First-principles data

Q: What does MACE-MPA-0 (machine-learned potential) give for ScAu2Zn [P4/mmm]?
A: The bulk modulus B is 96 GPa.

Q: What does r2SCAN meta-GGA give for ScS [P-6m2] (on the lattice of ScSe)?
A: The ρλ figure of merit for basal-plane transport is 9.410 10⁻¹⁶ Ω m² and the ρλ along the c-axis is 13.78 10⁻¹⁶ Ω m².

Task: estimate the GGA-PBEsol result for Cd2Zn3Se3Te2 [R3m].
Answer: minimum optical phonon frequency ω_min at the Γ point (imaginary modes negative) 24.82 cm⁻¹

Task: estimate the SG4 result for Pt6AuSb [Fm-3m, cubic].
Answer: Poisson's ratio (Voigt–Reuss–Hill average) 0.409, longitudinal wave velocity of the polycrystalline aggregate 3.979 km s⁻¹, v_t (polycrystal) 1.562 km s⁻¹ and Debye temperature Θ_D from the average sound velocity 210.0 K

Q: What does PET-OMat-S (machine-learned potential) give for RbReCl6 [R-3, rhombohedral]?
A: The cell volume per atom is 30 Å³/atom.

Q: What does r2SCAN+SOC give for LaLu2NO2 [P-3m1, trigonal]?
A: The cell volume per atom is 14 Å³/atom.

Task: estimate the PBEsol+D3(BJ) result for ordered In0.5Ga0.5N [P-4m2, tetragonal] (at 15 GPa).
Answer: cell volume per atom 12 Å³/atom

Task: estimate the r2SCAN meta-GGA result for GaAsSSe3 [P1, triclinic].
Answer: formation energy -0.3 eV per atom

Task: estimate the MS1 result for calcium hexafluorozirconate (CaZrF6) [Cmme, orthorhombic].
Answer: cell volume per atom 13 Å³/atom

Q: What does MACE-MPA-0 (machine-learned potential) give for Au5Pt3 [P4/mmm, tetragonal]?
A: The cell volume per atom is 17 Å³/atom.

Task: estimate the r2SCAN meta-GGA result for InAl3N3As [R3m] (+1.5% biaxial strain in the (0001) plane, other dimensions held).
Answer: minimum optical phonon frequency ω_min at the Γ point (imaginary modes negative) 83.88 cm⁻¹

Q: What does WC give for lead metaniobate (PbNb2O6) [C2/m, monoclinic] (-3% biaxial strain in the (001) plane)?
A: The computed band gap is 2.8 eV.

Task: estimate the MACE-MPA-0 (machine-learned potential) result for TiVN [P3m1, trigonal] (remark: without LO-TO splitting).
Answer: highest phonon wavenumber at q = 0 (without LO–TO splitting) 433 cm⁻¹

Task: estimate the HSE06 hybrid DFT result for cubic Laves phase NbCr2 (+1.5% biaxial strain in the (001) plane).
Answer: minimum optical phonon frequency ω_min at the Γ point (imaginary modes negative) 194.8 cm⁻¹

Q: What does GGA-PBEsol give for CsLiSnS2 [C2/m, monoclinic]?
A: The electron band mass is 0.47 m_e.

Q: What does HSE06 hybrid DFT give for Heusler Co2MnGa [Fm-3m] (remark: doubtful)?
A: The formation energy is -0.3 eV per atom.
In experiments on it, the formation enthalpy is -120 kJ/mol (powder, 298 K, high-temperature direct synthesis calorimetry).

Task: estimate the HSE06 hybrid DFT result for Ni2CuAl [P4/mmm, tetragonal].
Answer: Debye temperature Θ_D from the average sound velocity 476.5 K

Task: estimate the optB88-vdW result for RhIr2Mg3 [P4/mmm, tetragonal].
Answer: near-Fermi-level density of states (DOS, window half-width ≈ 0.2 eV) 0.749 states/eV per atom

Q: What does DSH give for Ag2CdSiS3Se [Cm]?
A: The computed E_g (direct) is 2.312 eV.

Q: What does r2SCAN meta-GGA give for AlB2N3 [I-4m2, tetragonal] (+0.75% biaxial strain in the (110) plane)?
A: The unit-cell edge length a is 2.715 Å, the c is 11.98 Å, the crystallographic density D_x is 3.408 g/cm^3, the mean NN distance is 1.654 Å, the shortest N nearest-neighbour distance is 1.618 Å and the maximum distance from N to its first-shell neighbors is 1.625 Å.

Task: estimate the evGW0@PBEsol result for Ba3Y4O9 [R3].
Answer: computed band gap 5.1 eV
When it is measured, the band gap is 5.59 eV (powder, diffuse reflectance).

Q: What does TM give for ordered WZrS3.5Se0.5 [P3m1, trigonal] (remark: doubtful: it includes the strain energy of another functional's geometry)?
A: The formation energy is -1.1 eV per atom.

Q: What does SevenNet-0 (machine-learned potential) give for ScZrS [P4/nmm]?
A: The formation energy is -1.3 eV per atom.

Q: What does HSE06 hybrid DFT give for AuCuF6 [R-3, rhombohedral] (remark: doubtful)?
A: The computed band gap is 0.6 eV.